Simulation summary

RbCuZrSe3 (Cmcm), on the r2SCAN+rVV10 structure by r2SCAN with its own U and V => theoretical E_g 1.10 eV [observed: band gap = 0.95 eV (diffuse reflectance)]
Mo2BC (Cmcm) by HSE06+D3 => atomic volume 9.8 Å³/atom
uvarovite garnet Cr2Ca3Si3O12 by vdW-DF3-opt2 => polycrystalline shear modulus G 89.2 GPa, E_iso 225 GPa, orientation-averaged Poisson's ratio 0.259, elastic stiffness coefficient c11 295 GPa, elastic stiffness coefficient c12 85.2 GPa, elastic stiffness coefficient c13 85.2 GPa [observed: shear modulus = 92 GPa (uvarovite, garnet, single crystal, 298 K), C11 = 304 GPa (uvarovite, garnet, single crystal, 298 K), C12 = 91 GPa (uvarovite, garnet, single crystal, 298 K)]
scheelite-type HfGeO4 by DFT (r2SCAN) => elastic stiffness coefficient c33 341 GPa, elastic stiffness coefficient c44 84.1 GPa, elastic stiffness coefficient c66 114 GPa